DFT results

With r²SCAN, we obtain for WTlOBr4 [C2/m] (remark: doubtful: it includes the strain energy of another functional's geometry) a formation enthalpy of -1.15 eV atom⁻¹.

With SevenNet-l3i5 (machine-learned potential), we obtain for tetragonal As2 Ba1 Cu1 Zn1 [I-4m2] a volume per atom of 22.2 Å³/atom.

With r²SCAN, we obtain for LuBiO4 [P2/c] a formation enthalpy of -2.22 eV atom⁻¹.

With vdW-DF3-opt2, we obtain for orthorhombic Ga2 Si1 Sn1 Sr3 [Imm2] a DOS near EF (about ±0.2 eV) of 0.309 states/eV per atom.

With PET-OMAD-S (machine-learned potential), we obtain for rock-salt indium(II) selenide (biaxially strained by +0.75% in the (001) plane) a ΔE vs. the undeformed cell of 0.806 meV atom⁻¹ and an average of the two in-plane principal stresses (tension taken as positive) of 0.678 GPa.

Calculations on cubic perovskite cesium metatantalate with SevenNet-0 (machine-learned potential) yield a volume per atom of 14.2 Å³/atom.

With GGA-PBEsol, we obtain for defect chalcopyrite cadmium gallium telluride [I-4] (remark: without LO-TO splitting) a maximum zone-center phonon frequency (no LO-TO splitting) of 214 cm^-1. In the lab, it shows a highest zone-centre phonon of 234 cm⁻¹ (Raman scattering).

Calculations on In2TiO5 [Cmcm] with GGA-PBEsol yield a lowest zone-center optical phonon frequency (negative if imaginary) of 88.22 cm^-1, a mean clamped-ion dielectric constant of 4.928, an orientation-averaged phonon thermal conductivity at room temperature of 4.750 W/m·K, an average lattice thermal conductivity of the isotopically pure crystal at room temperature of 4.753 W/m·K and a directionally averaged long-wavelength refractive index of 2.220.

With r²SCAN, we obtain for tetragonal Cu3 Sc3 Se8 Si1 [P-4] ((001)-plane biaxial strain: -3.6%, cell clamped out of plane) (remark: without LO-TO splitting) a maximum zone-center phonon frequency (no LO-TO splitting) of 425 cm^-1.

Calculations on orthorhombic LuTaO4 (lutetium orthotantalate) [Cmc21] with HSE06 yield a calculated energy gap of 5.18 eV.

With GGA-PBEsol, we obtain for cupric molybdate-III (remark: not the ground state; without LO-TO splitting) a maximum zone-center phonon frequency (no LO-TO splitting) of 841 cm^-1.

With HSE06+D3(BJ), we obtain for trigonal Mo3 S6 Te2 Ti1 [P3m1] ((0001)-plane biaxial strain: +3%, cell clamped out of plane) a DOS near EF (about ±0.4 eV) of 0.135 states/eV per atom, a ΔE vs. the undeformed cell of 26.27 meV atom⁻¹ and an average of the two in-plane principal stresses (tension taken as positive) of 7.140 GPa.